{"compound": "C15 LaIr2", "system": "Ca_La defect, on 1 of 8 sublattice sites", "method": "GGA-PBEsol", "DOS within ~0.4 eV of EF [states/eV per atom]": 0.707}
{"compound": "TiZrO4", "space_group": "Pc", "lab value": "TiZrO4 (alloy, Pbcn): band gap 3.65 eV (diffuse reflectance at room temperature)", "method": "r²SCAN", "computed Eg [eV]": 3.24}
{"compound": "InGaPSb", "space_group": "R3m, No. 160", "method": "GGA-PBE", "unit-cell edge length a [Å]": 4.286, "c lattice constant [Å]": 21.42, "density [g cm⁻³]": 4.929, "mean nearest-neighbour (NN) spacing [Å]": 2.594, "shortest interatomic distance [Å]": 2.557}
{"compound": "NbSnS2Se2", "space_group": "P2/m, No. 10", "system": "ultrathin sheet, thickness of 2 layers", "method": "DFT-LDA", "workfunction [eV]": 5.79}
{"compound": "TiSeTe", "space_group": "P-3m1, No. 164", "system": "neutral Se_Te defect, 24-atom supercell, +1% in-plane biaxial strain, (0001)-oriented in the ordered crystal's frame", "method": "optB88-vdW", "DOS within ~0.4 eV of EF [states/eV per atom]": 0.556}
{"compound": "HfZrO4", "space_group": "P21", "method": "PET-OMAD-S (machine-learned potential)", "V/N [A^3/atom]": 11.5}
{"compound": "Na9Cd2Ag16", "space_group": "P-62m, No. 189", "system": "distant dopant pair", "method": "r²SCAN", "remark": "doubtful", "E_int of the pair (< 0 for attraction) [eV]": -0.040}
{"compound": "Al2PSb", "space_group": "R3m", "method": "HSE06@PBE", "computed smallest direct gap [eV]": 1.044}
{"compound": "YNi2B2C", "space_group": "I4/mmm, No. 139", "method": "GGA-PBE", "formation energy from the elements [eV/atom]": -0.54}
{"compound": "IrSbS", "space_group": "Pmn21, No. 31", "system": "Se_S defect, on 1 of 8 sublattice sites", "method": "DFT-LDA", "substitutional energy [eV]": 0.37}
{"compound": "In2CN", "space_group": "R-3m, No. 166", "system": "neutral V_C defect, relative to the pure elements, supercell of 28 atoms", "method": "GGA-PBE", "E_form [eV]": -3.43}
{"compound": "Hf5N5S2", "space_group": "C2/m, No. 12", "method": "GGA-PBE", "V/N [A^3/atom]": 14.4}
{"compound": "Sn2PbSeTe2", "space_group": "P3m1, No. 156", "method": "GGA-PBEsol", "unit-cell edge length a [Å]": 4.396, "c lattice constant [Å]": 10.82, "density [g cm⁻³]": 7.142, "mean nearest-neighbour (NN) spacing [Å]": 3.062, "shortest interatomic distance [Å]": 2.952}
{"compound": "Ti5Ga4", "space_group": "P63/mcm, No. 193", "system": "In_Ga defect (9-fold site), on 1 of 16 sublattice sites", "method": "GGA-PBEsol", "DOS within ~0.4 eV of EF [states/eV per atom]": 1.012}
{"compound": "(1 0 0) Si5C2Ge3 surface", "space_group": "Imm2, No. 44", "system": "3.5 Å thick film", "method": "DFT-LDA", "electron affinity χ [eV]": 4.47}
{"compound": "(0 1 0) Ga3AlN4 surface", "space_group": "Cm, No. 8", "system": "8.0 Å thick film", "method": "r²SCAN", "remark": "doubtful: it includes the strain energy of another functional's geometry", "surface energy γ [J m⁻²]": 2.14}
{"compound": "BiSc2SbTe6", "system": "ultrathin sheet", "method": "HSE", "remark": "doubtful", "ionisation energy [eV]": 5.46}
{"compound": "orthorhombic ZnGeN2", "space_group": "Pna21", "system": "(100) surface, 11.0 Å film", "method": "HSE06@PBE", "electron affinity χ [eV]": 4.22}
{"compound": "SnC", "space_group": "P3m1, No. 156", "system": "Sb_Sn defect (site 1 of 5), on 1 of 15 sublattice sites", "method": "PET-OMat-S (machine-learned potential)", "substitutional energy [eV]": 0.93}
{"compound": "(11-20) InN surface", "system": "3.6 Å thick film", "lab value": "InN (P63mc): electron affinity 5.7 eV", "method": "HSEsol", "electron affinity χ [eV]": 4.25}
{"compound": "(3 1 1) Nb surface", "system": "4.0 Å thick film", "lab value": "work function 4.29 eV ((311) face)", "method": "PW91", "workfunction [eV]": 3.91}
{"compound": "FeSi", "system": "thin (10-10)-oriented layer, around 7 Å in thickness", "method": "GGA-PBE", "workfunction [eV]": 4.55}
{"compound": "ilmenite-type NaNbO3", "space_group": "R-3", "system": "(10-11) surface, 17.9 Å film", "method": "GGA-PBE", "ionisation energy [eV]": 6.51}
{"compound": "Ga5AsSb4", "space_group": "Imm2, No. 44", "method": "MACE-MPA-0 (machine-learned potential)", "bulk modulus B0 [GPa]": 49}